Calculated properties

Within SCAN, MgZn3O4 (space group Pmm2) (+0.75% biaxial strain in the (001) plane) is found to have an average volume per atom of 11.8 Å^3/atom.

Within DFT (PBEsol), potassium yttrium tetrafluoride (space group R3̄m) (-1.2% [112̄0] uniaxial strain) is found to have an average volume per atom of 15.6 Å^3/atom. Experimentally, unstrained KYF4 (P32) has a volume of 16.39 Å³/atom (293 K, diffraction).

C1 Ge7 Sn8 (space group F4̄3m) was studied in GFN1-xTB (tight binding), where its average volume per atom equals 25.9 Å^3/atom.

Within DFT (r2SCAN), L10 iron platinum (ε_biax = +1.6% in the (001) plane) is found to have an average volume per atom of 14.1 Å^3/atom. In experiments on unstrained FePt (P4/mmm), the volume is 13.80 Å³/atom (diffraction).

Within PBEsol+D3(BJ), wurtzite AlN (space group P63mc) (-0.8% biaxial strain in the (0001) plane) is found to have an average volume per atom of 10.2 Å^3/atom. When unstrained AlN (P63mc) is measured, the volume is 10.43 Å³/atom (diffraction).

S10 Sn4 Zr1 (space group P3̄m1) (ε_biax = -1.6% in the (0001) plane) was studied in PET-OMat-S+D3(BJ) (machine-learned potential), where its average volume per atom equals 22.0 Å^3/atom.

Within DFT (r2SCAN), Al1 K1 O6 Zr2 (space group Amm2) is found to have an average volume per atom of 18.0 Å^3/atom.

wurtzite zinc(II) sulfide (space group P6₃mc) was studied in PBE+D3(BJ), where its average volume per atom equals 19.6 Å^3/atom. In experiments on it, the volume is 19.81 Å³/atom (diffraction).

Within DFT (PBEsol), MnFeCo (space group I4mm) (+1% uniaxial strain along [100]) is found to have an average volume per atom of 11.1 Å^3/atom.

Within DFT (PBEsol), Ge2 Si1 Sn1 (space group P4̄m2) (+2.4% [001] uniaxial strain) is found to have an average volume per atom of 26.0 Å^3/atom.

Within PET-OMat-S (machine-learned potential), AlZrN2 (space group P-3m1) is found to have an average volume per atom of 10.7 Å^3/atom.

Mo1 S4 Sn1 (space group P6̄m2) (ε_biax = -1.2% in the (0001) plane) was studied in vdW-DF-C09, where its average volume per atom equals 19.1 Å^3/atom.